With DFT (PBEsol), we obtain for CdAl2Se2Te2 (C2) (-3% biaxial strain in the (001) plane) a longest distance from Al to its first shell of neighbours of 2.622 Å and a strain normal to the (001) plane of 2.427 %.
Calculations on Zn2SnSiO6 (R3, No. 146) (under biaxial strain of +2% in the (11-20) plane) with DFT (r2SCAN) yield a lattice constant c of 13.52 Å, a density of 6.155 g/cm³, a mean distance to the nearest neighbour of 1.871 Å, a shortest distance from Sn to its first shell of neighbours of 2.035 Å, a longest distance from Sn to its first shell of neighbours of 2.152 Å and a strain normal to the (11-20) plane of -1.530 %.
Calculations on TaFe4Ni5Al2 (P4/mmm, No. 123) with DFT (PBE) yield a formation energy of -0.28 eV per atom.
Calculations on CoPt (Pm-3m, No. 221) with EAM (force field) yield a volume of 12.4 Å³ per atom. Experimentally, CoPt (P4/mmm) has a volume of 13.34 Å³/atom (diffraction).
Calculations on Sb2SSeTe (R3m) (+1.5% biaxial strain in the (0001) plane) with PBE+D3(BJ) yield a computed smallest direct gap of 0.495 eV.
With PBE+SOC, we obtain for a 2D slab of TaSe2 (tantalum diselenide) a density of states within about 0.2 eV of the Fermi level of 0.725 states/eV per atom.
Calculations on BiGaS3 (R3c, No. 161) with DFT (PBEsol) yield a hole mass (harmonic mean over directions) of 0.516 m_e.
Calculations on Pb3Ge5 (P3m1) with SCAN yield a density of states within about 0.2 eV of the Fermi level of 0.309 states/eV per atom.